Computed values

Q: What does MACE-MPA-0 (machine-learned potential) give for La3YTa2Nb2O16 in C2?
A: The B0 is 121 GPa.

Task: estimate the PBE result for a sheet of Ti2SSe3.
Answer: work function φ 5.50 eV

Task: estimate the PBEsol result for a neutral missing As atom (v(As)) (site 4 of 5) in In4Al2As5Sb in Cm (36-atom supercell) (remark: doubtful).
Answer: cell spin magnetic moment 0.173 Bohr magnetons and largest local spin magnetic moment μ_spin 0.012 Bohr magnetons

Q: What does HSE06@PBE give for the (100) face of ferroelectric orthorhombic HfO2 (10.4 Å thick film)?
A: The theoretical direct band gap is 5.977 eV.
In experiments on bulk HfO2 (monoclinic, P21/c), the smallest direct gap is 5.61 eV (powder, 300 K, diffuse reflectance).

Task: estimate the HSE06@PBE result for the (110) face of zinc-blende ZnSe in F-43m (8.0 Å thick film).
Answer: theoretical energy band gap 2.91 eV
When bulk ZnSe (F-43m) is measured, the band gap is 2.7 eV (bulk).

Task: estimate the r²SCAN result for Al substituting for Pb in PbCdTe2 in R-3m (25% Al).
Answer: N(E) within ~0.4 eV of EF 0.159 states/eV per atom

Task: estimate the r²SCAN result for SrSn4 in Cmcm.
Answer: N(E) within ~0.4 eV of EF 0.446 states/eV per atom

Q: What does PBE give for a P-for-Se substitution (P(Se)) in a sheet of WSeTe (1/12 substitution) (remark: doubtful)?
A: The ionization potential (IP) is 5.07 eV.

Task: estimate the PET-OMat-S (machine-learned potential) result for diamond cubic Si in Fd-3m.
Answer: volume per atom 20.4 Å³ per atom
Measurements on it find a volume of 20.02 Å³/atom (300 K, diffraction).

Task: estimate the PBE result for the (11-20) face of InGa2SbAs2 in P3m1 (10.7 Å thick film).
Answer: electron affinity χ 4.10 eV

Task: estimate the PBEsol result for the (11-20) surface of Hg2SeTe in R3m (6.7 Å film).
Answer: surface formation energy 0.19 J/m²

Task: estimate the GFN1-xTB (tight binding) result for ZnCdGa4O8 in F-43m.
Answer: polycrystalline transverse sound velocity 2.277 km/s and θD from the mean sound velocity 333.8 K